According to LDA, Ni3Au (Cmmm, #65) (on the lattice of Ni3Cu) has a N(E) within ~0.2 eV of EF of 1.331 states/eV per atom, an average electron speed at the Fermi level of 2.786 10⁵ m/s, a DOS spin polarization near EF of -35.98 % and a maximum atom-resolved spin moment of 0.396 μ_B.
According to PET-MAD-S 1.6 (machine-learned potential), CSi3 (P-4m2, #115) has a volume per atom of 14.5 Å^3/atom.
At the GGA-PBE level, Ba3BAsO3 (P63/mmc, #194) shows a cell length a of 5.564 Å, a cell parameter along the c axis of 13.97 Å, a calculated density of 4.840 g/cm³ and a mean nearest-neighbour distance of 2.172 Å. Measurements on it find a = 5.528, c = 13.606 Å (diffraction).
At the GGA-PBEsol level, ScYO3 (R-3c, #167) (remark: doubtful) shows a cell parameter along the c axis of 14.73 Å and a mean bond length between the Y site and its 6 nearest neighbours of 2.237 Å.
At the GGA-PBEsol level, ordered HgSe0.2Te0.8 (Cm, #8) (-0.5% biaxial strain in the (001) plane) shows a cell length a of 15.04 Å, a b-axis lattice constant of 4.543 Å, a cell parameter along the c axis of 11.16 Å, a calculated density of 7.944 g/cm³, a mean nearest-neighbour distance of 2.755 Å and a minimum first-shell coordination distance d_min of Hg of 2.664 Å.
According to GGA-PBEsol, GeSc2Se2Te2 (R3m, #160) has a heat of formation of -0.44 eV/atom.
According to LAK, NbMo (Pm-3m) has a heat of formation of -0.12 eV/atom.
At the LDA level, W2Se3Te (P-6m2) (P3m1 order with 15% unlike pairs) (remark: doubtful: it includes the strain energy of another functional's geometry) shows a ΔE relative to the P3m1 ordered structure (6% unlike pairs) of 0.949 meV/atom.
According to EAM (force field), Pt4CuAl10 (I4/mmm, #139) (-2.4% uniaxial strain along [110]) has a volume per atom of 16.9 Å^3/atom.
At the LDA+SOC level, Ge2Ga2Te5 (P-3m1) shows a N(E) within ~0.2 eV of EF of 0.405 states/eV per atom.
According to r²SCAN, thorium dioxide (ThO2) (Fm-3m, #225) (+1% biaxial strain in the (001) plane) (remark: doubtful) has an average electron effective mass of 1.54 m_e.
At the PBE0 level, TeSnO4 (Cmmm, #65) shows a computed smallest valence-to-conduction band gap at the same k-point of 3.420 eV.
According to optB86b-vdW, ordered W0.5Mo0.5N (Pmm2, #25) (-3% biaxial strain in the (100) plane) has a volume per atom of 9.8 Å^3/atom.
At the HSE level, Si5C3 (P-43m, #215) (+1.5% biaxial strain in the (001) plane) shows a computed smallest valence-to-conduction band gap at the same k-point of 0.261 eV.
According to r²SCAN+D3(BJ), α-gallium (remark: doubtful: it includes the strain energy of another functional's geometry) has a total energy with respect to the I-43d structure of -82.86 meV/atom.
At the LDA level, GaB2As2Sb (P3m1, #156) shows an elastic constant C33 of 240.6 GPa, an elastic constant C44 of 65.52 GPa, a Poisson's ratio (Hill) of 0.208, a Vickers hardness HV from an empirical formula of 11.12 GPa, a polycrystalline longitudinal sound velocity of 5.926 km s⁻¹ and a transverse elastic wave velocity in the polycrystal of 3.597 km s⁻¹.